First-principles data

Compound & Space group & Case & Method & Remark & Result & experiment \\
\hline
cubic ScCuCdAl & F-43m & - & DFT (PBEsol) & - & atomic volume 17 Å3/atom & - \\
RbNaLi2O2 & Pmn21 & - & DFT (PBEsol) & - & hole effective mass (harmonic mean over directions) 1.803 m_e & - \\
orthorhombic Ge$_{5}$Si & Imm2 & +1.5% (001) biaxial strain, out-of-plane dimension fixed & DFT (PBEsol) & without LO-TO splitting & highest phonon wavenumber at q = 0 (without LO–TO splitting) 372 cm⁻¹ & - \\
trigonal Hf$_{3}$S$_{4}$Se$_{2}$ & P3m1 & - & DFT (LDA) & - & calculated electronic band gap 0.5 eV & - \\
PdAuBi8 & C222 & -3% biaxial strain in the (100) plane & rev-vdW-DF2 & - & electronic DOS in a window of about ±0.2 eV centered on the Fermi energy 0.571 states/eV per atom & - \\
cubic AgTaO$_{3}$ & Pm-3m & - & MACE-MPA-0 (machine-learned potential) & - & atomic volume 13 Å3/atom & AgTaO3 (R3c): volume = 12.10 Å³/atom (diffraction) \\
Ga2SeS & R3m & +3.38% shear strain between [1-100] and [0001] & PBE+D3(BJ) & - & lowest zone-centre optic mode frequency (negative when imaginary) 61.25 cm⁻¹ & - \\
Ca3ZnF8 & Cmmm & -3.6% biaxial strain in the (100) plane, other dimensions held & DFT (PBE) & doubtful & hole effective mass (harmonic mean over directions) 4.027 m_e & - \\
rhombohedral ordered Sn$_{0.1}$Ge$_{0.9}$ & R3m & - & DFT (PBEsol) & - & calculated electronic band gap 0.0 eV & Sn0.1Ge0.9 (alloy, Fd-3m): smallest direct gap = 0.53 eV (film, 59 nm, 82 K, photovoltage spectroscopy) \\
trigonal Hf$_{3}$V$_{2}$Se$_{8}$Te$_{2}$ & P3m1 & - & PBE+D3(BJ) & - & electronic DOS in a window of about ±0.4 eV centered on the Fermi energy 0.481 states/eV per atom; spin polarization near the Fermi level 55.49 %; largest atomic spin magnetic moment 1.295 Bohr magnetons & - \\
rhombohedral GaAlO$_{3}$ & R3c & - & PBE+D3 & - & hole effective mass (harmonic mean over directions) 1.545 m_e & - \\
orthorhombic ordered W$_{0.25}$Mo$_{0.75}$Se$_{2}$ & Pmm2 & biaxial ε$_{∥}$ = -1.5%, (010) plane & optB88-vdW & doubtful & conduction-band effective mass 0.85 m_e & - \\
cubic ordered Al$_{0.75}$Ga$_{0.25}$Sb & P-43m & - & DFT (PBEsol) & - & unit-cell edge length a 6.149 Å; ρ$_{calc}$ 4.555 g/cm³; avg. NN distance r$_{NN}$ 2.659 Å; shortest center-to-vertex distance in the Ga coordination polyhedron 2.655 Å; distance from gallium to the furthest atom in its first coordination sphere 2.655 Å & - \\
tetragonal NaCuVN$_{2}$ & P-4m2 & - & PET-OMat-S (machine-learned potential) & - & ΔH$_{f}$ -0.3 eV atom⁻¹ & - \\
orthorhombic Fe$_{9}$PtPdNi & Amm2 & biaxial ε$_{∥}$ = -4.5%, (100) plane & EAM (force field) & - & atomic volume 12 Å3/atom & - \\
PbSnSSe & Pmm2 & +2.4% shear strain between [100] and [010] & DFT (PBE) & - & strain energy 0.833 meV atom⁻¹; shear stress τ 0.400 GPa & - \\
B20 CoSi & - & pressurized to 4 GPa & DFT (r2SCAN) & - & temperature of fusion (T$_{fus}$) 2077 K & CoSi (B20, P213) at ambient pressure: melting point = 1460 °C \\
tetragonal CaLi$_{2}$ & I4/mmm & - & DFT (PBEsol) & - & ρ$_{calc}$ 1.095 g/cm³; unit-cell edge length a 3.795 Å & - \\
monoclinic Pt$_{5}$Pd$_{3}$Si$_{8}$ & Pm & pressurized to 1.5 GPa & PET-OMAD-S (machine-learned potential) & - & atomic volume 15 Å3/atom & - \\
tetragonal Y$_{2}$AuCuSb$_{4}$ & P-4m2 & biaxial ε$_{∥}$ = +2%, (001) plane & DFT (PBEsol) & - & unit-cell edge length a 4.380 Å; unit cell dimension c 9.588 Å; ρ$_{calc}$ 8.352 g/cm³; avg. NN distance r$_{NN}$ 2.951 Å; shortest center-to-vertex distance in the Cu coordination polyhedron 2.765 Å; distance from copper to the furthest atom in its first coordination sphere 3.248 Å & - \\
trigonal HfMoN$_{2}$ & P-3m1 & - & PET-OMat-S (machine-learned potential) & - & Hill-averaged shear modulus G$_{H}$ 154.9 GPa; Young's modulus (Voigt–Reuss–Hill average) 390.8 GPa; C$_{11}$ 411.0 GPa; C$_{12}$ 114.3 GPa; C$_{13}$ 237.7 GPa; C$_{33}$ 573.5 GPa & - \\
orthorhombic AgSb$_{2}$Au & Cmmm & pressurized to 1.5 GPa & DFT (LDA) & - & atomic volume 21 Å3/atom & - \\
monoclinic Ag$_{2}$CuSn & Pm & - & MACE-MPA-0 (machine-learned potential) & - & atomic volume 18 Å3/atom & - \\
monoclinic ZrGeSiO$_{6}$ & P2 & - & DFT (r2SCAN) & - & unit-cell edge length a 5.313 Å; b-axis length 6.124 Å; unit cell dimension c 5.652 Å; ρ$_{calc}$ 2.919 g/cm³; avg. NN distance r$_{NN}$ 1.693 Å; β angle of the conventional unit cell 117.0 ° & - \\